Simulation summary

caesium graphite (P6/mmm); r2SCAN+rVV10; density of states within about 0.2 eV of the Fermi level: 0.206 states/eV per atom
ordered Sn0.5Ge2.5C (R3m); GGA-PBEsol; density of states within about 0.2 eV of the Fermi level: 0.116 states/eV per atom
Ta5Cr (P4/mmm); HSEsol; density of states within about 0.2 eV of the Fermi level: 0.950 states/eV per atom
K3ZnF6 (P-1); GGA-PBEsol (remark: doubtful: a missing or small moment may come from starting with too little spin, or none); density of states within about 0.2 eV of the Fermi level: 1.010 states/eV per atom
Ta2NbRu (Fm-3m); r²SCAN; density of states within about 0.2 eV of the Fermi level: 0.618 states/eV per atom; mean Fermi velocity: 5.075 10⁵ m/s; Drude plasma energy (mean over directions): 5.815 eV; resistivity times mean free path, ρλ (mean over directions): 9.530 10⁻¹⁶ Ω m²
V3TaRu2 (P4/mmm); HSE; density of states within about 0.2 eV of the Fermi level: 0.780 states/eV per atom
Sr3Fe2O5 (Immm), P = 2 GPa; LDA+U; density of states within about 0.2 eV of the Fermi level: 0.087 states/eV per atom; spin polarisation near the Fermi level: 59.40 %; largest spin moment on one atom: 3.666 μB; vs lab value: Sr3Fe2O5 (Immm) at ambient pressure: ordered moment = 2.76 μB (for Fe, 1.4 K, neutron powder diffraction)
Hf2MnRh (P4/mmm); HSE; density of states within about 0.2 eV of the Fermi level: 0.216 states/eV per atom; mean Fermi velocity: 4.732 10⁵ m/s
Zr2NbN (P6_3/mmc); r²SCAN; density of states within about 0.2 eV of the Fermi level: 0.852 states/eV per atom
Ti3Mo (Amm2); SCAN; density of states within about 0.2 eV of the Fermi level: 1.281 states/eV per atom; mean Fermi velocity: 2.550 10⁵ m/s
BaLuTe2 (P4/mmm); GGA-PBEsol; density of states within about 0.2 eV of the Fermi level: 0.486 states/eV per atom; mean Fermi velocity: 6.065 10⁵ m/s; shear modulus (Hill average): 20.11 GPa; Young's modulus (Hill average): 52.22 GPa; elastic constant C11: 69.06 GPa; elastic constant C12: 55.96 GPa
TiNi2Al (Fm-3m); HSE; density of states within about 0.2 eV of the Fermi level: 0.625 states/eV per atom; mean Fermi velocity: 3.843 10⁵ m/s